[EAM (force field)] Co4PdPt4Ni4 (I4/m): volume = 12.3 Å^3/atom
[PBEsol] TaRu2 (I41/amd): volume = 14.7 Å^3/atom
[PBEsol] CsPrCdSe3 (Cmcm): volume = 31.9 Å^3/atom [expt.: volume 32.43 Å³/atom (153 K, diffraction)]
[MACE-MPA-0 (machine-learned potential)] SrPb2B3P3O15 (C2): volume = 12.2 Å^3/atom
[r²SCAN] CaZnCdTeO6 (R3): volume = 12.4 Å^3/atom
[r²SCAN] ordered Ca3Mo0.5W0.5O6 (R-3): volume = 14.0 Å^3/atom
[MACE-MPA-0 (machine-learned potential)] Au2Ag3 (Immm): volume = 18.0 Å^3/atom
[MACE-MPA-0 (machine-learned potential)] Al2VO5 (Cmcm): volume = 10.4 Å^3/atom
[PBEsol] BaMg3 (P6_3/mmc): volume = 32.1 Å^3/atom
[r²SCAN] MnAu3 (P6_3/mmc) (remark: not the ground state): volume = 17.0 Å^3/atom
[PBEsol] K8Au4P2BiSb (Imm2): volume = 30.8 Å^3/atom
[PBEsol] Pb6Te3Se2S (Pmm2): volume = 30.5 Å^3/atom